Simulation summary

- Ca$_{3}$Cd$_{2}$Sb$_{4}$ (space group C2/m): hybrid DFT (HSE06) theoretical band gap 0.00 eV
- TiAu2Cu (space group P4/mmm): DFT (r2SCAN) theoretical band gap 0.00 eV
- KTiO$_{3}$ (space group C2/m): HSEsol+SOC theoretical band gap 3.40 eV
- Sn2O3 (space group C2/m), -1% biaxial strain in the (001) plane: HSE06+D3(BJ) theoretical band gap 1.87 eV
- ZrSn2Se4Te2 (space group P3m1): rVV10 theoretical band gap 0.00 eV
- Pd$_{2}$Au$_{2}$Sn (space group I4/mmm): DFT (PBEsol) theoretical band gap 0.00 eV
- Rh$_{2}$CuSi (space group Fm$\bar{3}$m): hybrid DFT (HSE06) theoretical band gap 0.00 eV
- BaMgAu$_{2}$Al$_{2}$ (space group P$\bar{3}$m1): r2SCAN-L theoretical band gap 0.00 eV
- CaBi$_{2}$O$_{4}$ (space group R$\bar{3}$m), using the SrBi$_{2}$O$_{4}$ cell parameters: hybrid DFT (HSE06) theoretical band gap 3.33 eV
- KNa2TlBr2Cl2 (space group P2/m): hybrid DFT (HSE06) theoretical band gap 4.55 eV
- Ba$_{2}$CdTeO$_{6}$ (space group R$\bar{3}$), +3.6% (0001) biaxial strain, out-of-plane dimension fixed: r2SCAN+D3(BJ)-ATM theoretical band gap 1.52 eV; vs observed: unstrained Ba2CdTeO6 (I4/m): band gap 3.3 eV (powder, diffuse reflectance)
- Sc$_{3}$In$_{3}$SnGe$_{2}$Al$_{3}$ (space group P$\bar{1}$): DFT (PBEsol) theoretical band gap 0.00 eV